First-principles data

- Ba5 F1 Sb3 [I4/mcm]: HSE06+SOC undoped thermopower at 600 K with ∇T along a 77 uV/K, undoped thermopower at 900 K with ∇T along a 63 uV/K, intrinsic Seebeck coefficient along the c axis at 600 K -664 uV/K, intrinsic Seebeck coefficient along the c axis at 900 K -529 uV/K
- L12 Ni3Ge: r2SCAN mean phonon frequency ⟨ω⟩ for Ni atoms 200 cm⁻¹, mean phonon frequency ⟨ω⟩ for Ge atoms 174 cm⁻¹
- As1 Ca3 N1 [Pnma]: r²SCAN+SOC undoped conductivity σ along lattice vector a divided by scattering time τ at 600 K 2.5e-05 ×10¹⁸ per Ω m s, undoped conductivity σ along lattice vector a divided by scattering time τ at 900 K 0.0029 ×10¹⁸ per Ω m s, undoped electrical conductivity over relaxation time along the b axis at 600 K 2.8e-05 ×10¹⁸ per Ω m s, undoped electrical conductivity over relaxation time along the b axis at 900 K 0.0031 ×10¹⁸ per Ω m s, intrinsic c-axis conductivity per unit relaxation time (σ_c/τ) at T = 600 K 2.3e-05 ×10¹⁸ per Ω m s, intrinsic c-axis conductivity per unit relaxation time (σ_c/τ) at T = 900 K 0.0027 ×10¹⁸ per Ω m s
- As2 Ba1 [Pc]: r²SCAN+SOC (remark: The undoped crystal's own electrons and holes change the coefficient by 10 μV/K or more up to 10¹⁹ per cm³ at 600 K and up to 10²⁰ at 900 K, and the second set's often at heavier doping and lower temperature too. Those values, of which some even have their sign reversed, hang on the gap, and on giving electrons and holes the same relaxation time. r2SCAN usually makes a gap too narrow. HSE06 gives these bands a gap of 0.82 eV) intrinsic S(300 K) along the σ_max axis -324 uV/K, intrinsic S(600 K) along the σ_max axis -184 uV/K, intrinsic S(900 K) along the σ_max axis -142 uV/K, intrinsic thermopower along the second most conductive direction at 300 K -388 uV/K, intrinsic thermopower along the second most conductive direction at 600 K -198 uV/K, intrinsic thermopower along the second most conductive direction at 900 K -132 uV/K
- LiMoS2 [P-1]: HSE06+SOC σ/τ (undoped, 900 K) 0.00079 ×10¹⁸ per Ω m s
- Bi2 O6 Ti1 Zn1 [Cm], mobile electrons: r²SCAN+SOC maximum PF/τ at 300 K 5.5 ×10¹⁰ W/(m K² s), maximum PF/τ at 600 K 15 ×10¹⁰ W/(m K² s), maximum PF/τ at 900 K 24 ×10¹⁰ W/(m K² s)
- BaLaAuSe2S [Cmcm]: r²SCAN+SOC 900 K intrinsic carrier concentration 3e+15 per cm³
- F5 Rb1 S1 [Pnma]: r2SCAN rms displacement u_rms of F along [100] at T = 298 K 0.233 Å, root-mean-square displacement of fluorine atoms along b at 298 K 0.217 Å, root-mean-square displacement of fluorine along the c axis at 298 K 0.200 Å
- Ag4 Sc1 [I4/m]: r2SCAN high-energy cut-off of the phonon spectrum 26 meV
- Ba3 O13 V4 [C2/c]: r2SCAN (remark: without LO-TO splitting) highest-frequency Γ mode without LO–TO splitting 968 cm⁻¹ [experiment: Ba3 O13 V4 (C2/c): highest zone-centre phonon 967 cm⁻¹ (powder, nanostructure, Raman)]
- Al1 Pd5 Si1 [P4/mmm]: r2SCAN Drude plasma frequency in the a direction 5.0 eV, c-axis plasma frequency 5.6 eV
- O6 Rh1 Sr3 Tb1 [R-3c]: r2SCAN mean phonon frequency ⟨ω⟩ for Sr atoms 144 cm⁻¹, mean phonon frequency ⟨ω⟩ for Tb atoms 156 cm⁻¹, mean phonon frequency ⟨ω⟩ for Rh atoms 250 cm⁻¹, mean phonon frequency ⟨ω⟩ for O atoms 387 cm⁻¹